First-principles data

Calculations on Nb3Ir (Pm-3n) with DFT (r2SCAN) yield a mean atomic volume of 17 Å³/atom. In experiments on Nb3Ir (Pm-3n), the volume is 16.89 Å³/atom (diffraction).
Calculations on Eu2SF2 (P-3m1) with DFT (r2SCAN) yield a mean atomic volume of 20 Å³/atom.
With DFT (r2SCAN), we obtain for LuThAsTe2 (Cmcm) a mean atomic volume of 30 Å³/atom.
With DFT (r2SCAN), we obtain for Chevrel-phase YMo6S8 a mean atomic volume of 18 Å³/atom.
With DFT (r2SCAN), we obtain for MgPd2 (Pnma) a mean atomic volume of 15 Å³/atom.
Calculations on BaCdOSe (P6_3mc) with DFT (r2SCAN) yield a mean atomic volume of 25 Å³/atom.
With DFT (r2SCAN), we obtain for Ta5Ga3 (I4/mcm) a mean atomic volume of 17 Å³/atom.
With DFT (r2SCAN), we obtain for La3CuGeS7 (P6_3) a mean atomic volume of 23 Å³/atom. Experimentally, it has a volume of 22.41 Å³/atom (296 K, diffraction).
Calculations on SrLaSb (I4/mmm) with DFT (r2SCAN) yield a mean atomic volume of 35 Å³/atom.
Calculations on Li2BaPbS4 (I-42m) with r²SCAN+rVV10 yield a mean atomic volume of 24 Å³/atom.
Calculations on SrLaGe (Pnma) with DFT (r2SCAN) yield a mean atomic volume of 34 Å³/atom.
Calculations on CdI (C2/m) with r²SCAN+rVV10 yield a mean atomic volume of 35 Å³/atom.
With r²SCAN+D4, we obtain for SiTe (R3m) a mean atomic volume of 26 Å³/atom.
Calculations on La2TeBr2 (R-3m) with r²SCAN+rVV10 yield a mean atomic volume of 34 Å³/atom.
Calculations on BaPa2Ir3 (Cmcm) with DFT (r2SCAN) yield a mean atomic volume of 26 Å³/atom.
With r²SCAN+rVV10, we obtain for WN2 (P-6m2) a mean atomic volume of 9 Å³/atom. Experiment gives WN2 (R-3m) a volume of 13.18 Å³/atom (diffraction).